Computed values

HgReCl6 (R-3) by r²SCAN+rVV10 => density 5.33 g/cm3, cohesive energy Ec 2.94 eV per atom
Cs2LuAlO4 (I-4) by HSE06 => cell volume per atom 19.9 Å³ per atom
rubidium aluminate (Fd-3m) by PBE => cell volume per atom 16.7 Å³ per atom; vs observed: volume = 15.47 Å³/atom (diffraction)
Mo9P (P4/m) by PBE => cell volume per atom 15.3 Å³ per atom
BaPbTeO6 (P312) by r2SCAN => E_form -1.65 eV per atom
CsTl2Cl6 (Fd-3m) by HSEsol => E_form -1.04 eV per atom
La5S4Cl (I4/m) by r2SCAN => E_form -2.32 eV per atom
NaNi2TeO6 (C2) by r²SCAN+U => net spin moment 0.00 μ_B/atom
antimony pentachloride (P63/mmc) by HSEsol => cell volume per atom 34.8 Å³ per atom; vs observed: volume = 32.43 Å³/atom (diffraction)
LiPb3 (Pm-3m) by r2SCAN => density 9.35 g/cm3, formation energy ΔEcp relative to the most competing phases 14 meV per atom, cohesive energy Ec 2.65 eV per atom, DOS(EF) 0.57 per eV per atom
RaIBr (Pnma) by HSE06 => calculated bandgap energy 4.69 eV
Na2CrCl4 (P21/c) by r²SCAN+U => cell volume per atom 22.5 Å³ per atom; vs observed: volume = 22.69 Å³/atom (diffraction)
CsNa2AuO2 (Pnnm) by r2SCAN => cell volume per atom 19.9 Å³ per atom
GdAu2 (Imma) by r2SCAN => site magnetic moment (max.) 7.16 μ_B, saturation magnetization 1.33 T, abs(P(EF)) 5 %, energy by which FM order is favored over the best competing order 8 meV per magnetic atom
RbPdAuCl4 (P21/m) by r2SCAN => density 4.13 g/cm3, formation energy ΔEcp relative to the most competing phases 44 meV per atom, cohesive energy Ec 2.94 eV per atom
PdIBr (Pc) by r²SCAN+rVV10 => net spin moment 0.00 μ_B/atom